Calculated properties

SrAgIn2 (R3m); DFT (r2SCAN); a-axis length: 4.765 Å; lattice parameter c: 17.51 Å; density ρ: 6.150 g cm⁻³; mean distance to the closest neighbouring atom: 2.968 Å
wurtzite CdTe (P63mc), +1% uniaxial strain along [0001]; hybrid DFT (HSE06); a-axis length: 4.624 Å; lattice parameter c: 7.674 Å; density ρ: 5.609 g cm⁻³; mean distance to the closest neighbouring atom: 2.844 Å; shortest bond length from Te to its first coordination sphere: 2.844 Å; longest center-to-vertex distance in the Te coordination polyhedron: 2.857 Å; vs lab value: unstrained CdTe (hexagonal, P63mc): a = 4.57, c = 7.47 Å; unstrained CdTe (wurtzite, P63mc): density = 5.9 g/cm³ (300 K)
rock-salt BaO; DFT (r2SCAN); a-axis length: 5.542 Å; density ρ: 5.981 g cm⁻³; mean distance to the closest neighbouring atom: 2.771 Å; average distance d<sub>avg</sub> from Ba to the 6 nearest atoms: 2.771 Å; vs lab value: a = 5.523 Å (face-centred cubic), density = 5.992 g/cm³ (rock salt, 298 K, X-ray density)
trigonal K4 O6 S1 Se1 (No. 156), -1% biaxial strain in the (0001) plane; DFT (r2SCAN); a-axis length: 5.986 Å; lattice parameter c: 7.042 Å; density ρ: 2.761 g cm⁻³; mean distance to the closest neighbouring atom: 2.020 Å; shortest bond length from O to its first coordination sphere: 1.530 Å; longest center-to-vertex distance in the O coordination polyhedron: 1.689 Å
monoclinic Ag2 Hg1 S1 Sn1 Te3 (No. 8), at 2 GPa; DFT-PBEsol; a-axis length: 8.646 Å; unit-cell parameter b: 8.815 Å; lattice parameter c: 7.440 Å; density ρ: 6.805 g cm⁻³; mean distance to the closest neighbouring atom: 2.561 Å; shortest bond length from S to its first coordination sphere: 2.428 Å
tetragonal Al2 In1 P3 (No. 119), +3% uniaxial strain along [001]; DFT (r2SCAN); a-axis length: 3.928 Å; lattice parameter c: 17.36 Å; density ρ: 3.246 g cm⁻³; mean distance to the closest neighbouring atom: 2.412 Å; shortest bond length from P to its first coordination sphere: 2.384 Å; longest center-to-vertex distance in the P coordination polyhedron: 2.539 Å
triclinic Ge3 O2 Se4 (No. 1), -2.4% biaxial strain in the (010) plane; DFT (r2SCAN); a-axis length: 5.804 Å; unit-cell parameter b: 6.116 Å; lattice parameter c: 6.594 Å; density ρ: 4.621 g cm⁻³; mean distance to the closest neighbouring atom: 2.035 Å; shortest bond length from Ge to its first coordination sphere: 1.766 Å
tetragonal Mo2 Rh3 Ru1 Si2 (No. 107), -2.4% uniaxial strain along [110]; DFT (r2SCAN); a-axis length: 3.903 Å; lattice parameter c: 13.98 Å; density ρ: 10.26 g cm⁻³; mean distance to the closest neighbouring atom: 2.512 Å; shortest bond length from Ru to its first coordination sphere: 2.435 Å; longest center-to-vertex distance in the Ru coordination polyhedron: 2.435 Å
L10 VPt, -2% biaxial strain in the (001) plane; DFT (r2SCAN); a-axis length: 2.631 Å; lattice parameter c: 3.941 Å; density ρ: 14.98 g cm⁻³; mean distance to the closest neighbouring atom: 2.631 Å; shortest bond length from Pt to its first coordination sphere: 2.631 Å; longest center-to-vertex distance in the Pt coordination polyhedron: 2.710 Å; vs lab value: unstrained VPt (P4/mmm): a = 2.694, c = 3.88 Å (diffraction)
monoclinic Br1 S1 Sb1 (No. 12); r2SCAN+D3(BJ); a-axis length: 12.08 Å; unit-cell parameter b: 3.941 Å; lattice parameter c: 8.597 Å; density ρ: 4.761 g cm⁻³; mean distance to the closest neighbouring atom: 2.632 Å; average distance d<sub>avg</sub> from Sb to the 5 nearest atoms: 2.736 Å; vs lab value: Br1 S1 Sb1 (Pnma): density = 4.94 g/cm³ (298 K, X-ray)
trigonal Br6 Cs1 Li1 Rb1 Rh1 (No. 156), +1.5% biaxial strain in the (11-20) plane; DFT (r2SCAN); a-axis length: 7.552 Å; lattice parameter c: 6.530 Å; density ρ: 4.202 g cm⁻³; mean distance to the closest neighbouring atom: 2.760 Å; shortest bond length from Li to its first coordination sphere: 2.701 Å; longest center-to-vertex distance in the Li coordination polyhedron: 2.730 Å
rhombohedral Ga1 S1 (No. 166); HSE06+D3; a-axis length: 3.592 Å; lattice parameter c: 23.70 Å; density ρ: 3.830 g cm⁻³; mean distance to the closest neighbouring atom: 2.330 Å; shortest bond length from S to its first coordination sphere: 2.330 Å; longest center-to-vertex distance in the S coordination polyhedron: 2.330 Å; vs lab value: a = 3.605, c = 23.45 Å (3-layer polytype, powder X-ray diffraction); Ga1 S1 (P63/mmc): density = 3.864 g/cm³
Cs2TlVSe4 (I-42m), -0.75% uniaxial strain along [110]; hybrid DFT (HSE06); a-axis length: 8.662 Å; lattice parameter c: 7.828 Å; density ρ: 4.733 g cm⁻³; mean distance to the closest neighbouring atom: 2.705 Å; shortest bond length from Se to its first coordination sphere: 2.271 Å; longest center-to-vertex distance in the Se coordination polyhedron: 2.274 Å
Fe2CoIr6 (P-31m); DFT-PBEsol; a-axis length: 4.625 Å; lattice parameter c: 6.382 Å; density ρ: 18.60 g cm⁻³; mean distance to the closest neighbouring atom: 2.566 Å; shortest bond length from Ir to its first coordination sphere: 2.566 Å; longest center-to-vertex distance in the Ir coordination polyhedron: 2.751 Å
tetragonal Ce1 Sc1 Si1 (No. 139); DFT-PBEsol; a-axis length: 4.175 Å; lattice parameter c: 15.58 Å; density ρ: 5.213 g cm⁻³; mean distance to the closest neighbouring atom: 2.915 Å; shortest bond length from Si to its first coordination sphere: 2.836 Å; longest center-to-vertex distance in the Si coordination polyhedron: 3.080 Å; vs lab value: a = 4.295, c = 15.78 Å (diffraction)
cubic Mg1 O1 Y3 (No. 221); DFT (r2SCAN); a-axis length: 4.835 Å; density ρ: 4.511 g cm⁻³; mean distance to the closest neighbouring atom: 2.618 Å; average distance d<sub>avg</sub> from Y to the 2 nearest atoms: 2.417 Å